DFT results

formula; symmetry; system; measured; theory; remark; result
BaSeI; Immm; -; -; GW (G0W0 from HSE06); -; calculated minimum vertical band gap 4.083 eV
InGaAl2O6; R-3; +0.5% uniaxial strain parallel to [0001]; -; LDA; -; calculated minimum vertical band gap 3.346 eV
Rb2P2SO5; Imm2; -; -; HSE06; -; calculated minimum vertical band gap 5.464 eV
BaTa2As2O11; R-3m; +1.2% biaxial strain in the (11-20) plane; -; PBEsol; -; calculated minimum vertical band gap 2.735 eV
Pb2SeTe; R-3m; -; PbSe0.5Te0.5 (alloy, Fm-3m): band gap = 0.3 eV (300 K, optical gap); r²SCANh; -; calculated minimum vertical band gap 1.114 eV
AlP; P42/mnm; -; AlP (F-43m): smallest direct gap = 3.6 eV (298 K, at zone centre); PBEsol; -; calculated minimum vertical band gap 1.735 eV
ZnSnAs2; P-4m2; -; ZnSnAs2 (I-42d): band gap = 0.7 eV (polycrystal, thermal gap from Arrhenius slope of high-temperature conductivity); GW (G0W0 from HSE06); -; calculated minimum vertical band gap 0.603 eV
sinoite (Si2N2O); -; under +2.25% shear between [001] and [100]; -; r²SCAN0; -; calculated minimum vertical band gap 7.636 eV
BiSAt; P21/m; -; -; HSE06+D3(BJ); -; "calculated minimum vertical band gap 1.910 eV; hole effective mass (harmonic mean over directions) 0.557 m₀"
Cs2TiBr5I; I4mm; +1% biaxial strain in the (110) plane; -; r²SCANh+SOC; -; "calculated minimum vertical band gap 1.928 eV; energy difference ΔE with respect to the unstrained lattice 0.368 meV atom⁻¹; mean in-plane stress σ_∥ (positive = tensile) 0.155 GPa"
orthorhombic ZnSiN2; Pna21; under +5.4% shear between [001] and [100]; -; DSH; doubtful: differences from other cells or methods may come from unequal k-meshes, smearings or other settings; calculated minimum vertical band gap 5.775 eV
Sr3BiBr3; Pm-3m; -; -; DD-r²SCANH; -; calculated minimum vertical band gap 2.832 eV
InGa3N4; R3m; +1.5% shear strain between [1-100] and [11-20]; InGa3N4 (alloy, P63mc): band gap = 2.55 eV (film, 105 nm, 295 K, optical transmission); GW (G0W0 from r²SCAN); -; calculated minimum vertical band gap 1.607 eV
cassiterite (SnO2); -; (110) plane strained biaxially by +1.2%; unstrained SnO2 (P42/mnm): band gap = 3.6 eV (bulk); EV93; -; calculated minimum vertical band gap 1.269 eV
YAl2GaN4; Pmm2; -; -; HSE06; -; calculated minimum vertical band gap 3.650 eV
CsLi2As; Pmmn; with the lattice vectors of CsLi2Sb; -; DD-RSH-CAM; -; calculated minimum vertical band gap 1.335 eV
Na2H2S; C2/c; -; -; r²SCAN+D3(BJ); -; calculated minimum vertical band gap 4.368 eV
SrMgZnN2; I4mm; -; -; HSE06; -; calculated minimum vertical band gap 1.095 eV
Na2PdC2; P-3m1; -3.6% uniaxial strain parallel to [0001]; unstrained Na2PdC2 (P-3m1): smallest direct gap = 2.09 eV (powder, diffuse reflectance); LDA; -; calculated minimum vertical band gap 0.515 eV
Cd2GeS4; I-42m; with the lattice vectors of Co2GeS4; -; HSE06; -; calculated minimum vertical band gap 2.834 eV
Cs2SnI3Br; I4mm; -; -; HSE06; -; "calculated minimum vertical band gap 1.368 eV; hole effective mass (harmonic mean over directions) 0.142 m₀"
Li2AlIrO4; P2/m; (100) plane strained biaxially by -2%; -; DSH; -; calculated minimum vertical band gap 5.287 eV
RbKTl2Ag4Te4; C2/m; -; -; r²SCAN; -; calculated minimum vertical band gap 0.775 eV
CdZn2STe2; I-4m2; -; -; r²SCAN; -; calculated minimum vertical band gap 1.291 eV
CuAu-ordered CuInTe2; P-4m2; -; CuInTe2 (I-42d): band gap = 1.06 eV; r²SCAN; -; calculated minimum vertical band gap 0.312 eV
Li4AgCl5; R3m; ε = +2% along [1-100], all other strain components zero; -; LDA; -; calculated minimum vertical band gap 2.492 eV
CsTiO6Cl; P312; (0001) plane strained biaxially by -1.2%; -; B1WC; -; calculated minimum vertical band gap 3.064 eV
In4GaP3As2; Imm2; on the lattice of In4GaP3Sb2; -; HSE06; -; calculated minimum vertical band gap 0.391 eV
TlZnRhI6; P312; on the lattice of TlCdRhI6; -; HSE06; -; calculated minimum vertical band gap 2.199 eV
KLi2As; R-3m; -; -; PBEsol; -; calculated minimum vertical band gap 0.433 eV
CsRbK2Cd4As4; C2/m; ε = +2.4% along [001], all other strain components zero; -; r²SCAN; doubtful: the gap is so narrow that the bands may be crossed or inverted; calculated minimum vertical band gap 0.041 eV
HfSSe; P3m1; -; -; evGW@r²SCAN; -; calculated minimum vertical band gap 3.039 eV